Calculated properties

Formula, Symmetry, Case, Theory, Remark, Result, measured
aluminum tantalum oxide AlTaO₄, No. 65, -, DFT-PBE, doubtful, static k value 51, -
Na₂TeO₃, No. 28, [100] axis strained uniaxially by +1.5%, DFT-PBEsol, -, average electron effective mass 1.00 m_e, -
AlGaCO, R3m, -, DFT-PBEsol, without LO-TO splitting, highest-frequency Γ mode without LO–TO splitting 696 cm⁻¹, -
HfS2, -, sheet, HSE06@PBE, -, calculated minimum vertical band gap 3.146 eV, -
copper gallium nitride Cu₃GaN, No. 221, -, DFT-PBEsol, -, lowest Γ-point phonon frequency excluding acoustic modes (imaginary reported as negative) -44.53 cm⁻¹, -
Mn-Fe compound MnFe₃, No. 10, "[001], [010] shear strain component = +2.25%", LDA (VWN), -, calculated band gap 0.0 eV, -
strontium calcium zirconium oxide SrCaZr₂O₆, No. 65, -, MACE-MPA-0 (machine-learned potential), -, atomic volume 14 Å3/atom, -
gallium aluminum phosphide Ga₄Al₃P₇, No. 160, under biaxial strain of +2% in the (0001) plane, DFT-PBE, -, (0001) out-of-plane strain -0.896 %, -
strontium hafnium oxide SrHfO₃, No. 99, -, DFT-PBE, -, calculated minimum vertical band gap 4.047 eV, "SrHfO3 (Pnma): band gap = 6.1 eV (film, spectroscopic ellipsometry)"
strontium aluminum hafnium oxide SrAl₂HfO₆, No. 123, -, PBE+U, -, calculated band gap 2.2 eV, -
scandium chromium indium carbide ScCrInC, No. 187, -, DFT-PBEsol, -, ρ 6.309 g/cm3; mean nearest-neighbour distance 2.307 angstrom; lattice constant a 3.111 angstrom; cell length c 14.06 angstrom; average distance from the Cr site to its 3 nearest neighbors 2.002 angstrom, -
Ni₃PdGeSi₃, No. 6, -, DFT (r2SCAN), -, heat of formation -0.4 eV atom⁻¹, -